Simulation summary

DFT (PBEsol) predicts that tetragonal strontium carbide ((100) in-plane biaxial strain of +1%) (remark: without LO-TO splitting) has a highest Γ-point phonon frequency of 1853 1/cm. In the lab, unstrained SrC2 (I4/mmm) shows a highest zone-centre phonon of 1852 cm⁻¹ (Raman).
r2SCAN meta-GGA predicts that Ta4Nb3 [P6/mmm] (remark: without LO-TO splitting) has a highest Γ-point phonon frequency of 323 1/cm.
N12 predicts that Cd3GeN [Pm-3m] (remark: without LO-TO splitting) has a highest Γ-point phonon frequency of 388 1/cm.
DFT (PBEsol) predicts that ordered CsPbICl1.5Br0.5 [Amm2] (shear strain of +3.6% between the [100] and [001] directions) (remark: without LO-TO splitting) has a highest Γ-point phonon frequency of 218 1/cm.
r2SCAN meta-GGA predicts that Y5InN6 [P2/m] (+2.4% biaxial strain in the (010) plane) (remark: without LO-TO splitting) has a highest Γ-point phonon frequency of 558 1/cm.
DFT-LDA gives cobalt carbodiimide (CoCN2) [P6_3/mmc] (remark: without LO-TO splitting) a highest Γ-point phonon frequency of 1971 1/cm.
HSE06+D3 gives Sn3ZnO4 [Amm2] ((001) in-plane biaxial strain of -2%) (remark: without LO-TO splitting) a highest Γ-point phonon frequency of 566 1/cm.
HSE06 hybrid DFT gives Ca4Bi6O13 [Amm2] (at 10 gigapascals) (remark: without LO-TO splitting) a highest Γ-point phonon frequency of 731 1/cm.
rVV10 gives hafnium ditelluride (HfTe2) [P6_3mc] ((0001) in-plane biaxial strain of -1%) (remark: without LO-TO splitting) a highest Γ-point phonon frequency of 178 1/cm.
HSE06+D3 gives AsSBr [P2_1/m] (remark: without LO-TO splitting) a highest Γ-point phonon frequency of 382 1/cm.
DFT-LDA gives arsenic sulfoiodide (AsSI) [C2/m] (remark: without LO-TO splitting) a highest Γ-point phonon frequency of 354 1/cm.
DFT (PBEsol) predicts that Cs2RbAlF6 [Fm-3m] (remark: without LO-TO splitting) has a highest Γ-point phonon frequency of 547 1/cm.
HSE06 hybrid DFT predicts that L10 NiPd [P4/mmm] (remark: without LO-TO splitting) has a highest Γ-point phonon frequency of 226 1/cm.
r2SCAN meta-GGA gives Ga5Al2As4Sb3 [R3m] ((10-10) in-plane biaxial strain of -1.5%) (remark: without LO-TO splitting) a highest Γ-point phonon frequency of 382 1/cm.
DFT (PBEsol) predicts that Rb3BAs2 [C2/c] (shear strain of +5.4% between the [001] and [010] directions) (remark: without LO-TO splitting) has a highest Γ-point phonon frequency of 973 1/cm.
r2SCAN meta-GGA gives zinc blende gallium nitride [F-43m] (remark: without LO-TO splitting) a highest Γ-point phonon frequency of 551 1/cm. In the lab, GaN (F-43m) shows a highest zone-centre phonon of 552 cm⁻¹.
r2SCAN meta-GGA gives AgMg2InO4 [I-42m] (remark: without LO-TO splitting) a highest Γ-point phonon frequency of 583 1/cm.
SevenNet-l3i5 (machine-learned potential) gives AuSbAs [P3m1] (remark: without LO-TO splitting) a highest Γ-point phonon frequency of 132 1/cm.
PET-OMAD-S (machine-learned potential) gives ordered In0.5Ga0.5Sb [P3m1] (remark: without LO-TO splitting) a highest Γ-point phonon frequency of 197 1/cm.
DFT (PBEsol) predicts that tristrontium aluminate (Sr3Al2O6) [I4/mmm] (remark: without LO-TO splitting) has a highest Γ-point phonon frequency of 719 1/cm.
DFT (PBEsol) predicts that Y3Rh2In [P4/mmm] (remark: without LO-TO splitting) has a highest Γ-point phonon frequency of 194 1/cm.
r2SCAN+D3(BJ) gives magnesium metastannate (MgSnO3) [P2_1/m] (remark: without LO-TO splitting) a highest Γ-point phonon frequency of 768 1/cm.
PET-OMAD-S (machine-learned potential) gives Zr3In [Pm-3n] (remark: without LO-TO splitting) a highest Γ-point phonon frequency of 202 1/cm.
MACE-MPA-0 (machine-learned potential) predicts that Pd2Cu2InSn [I4mm] (remark: without LO-TO splitting) has a highest Γ-point phonon frequency of 185 1/cm.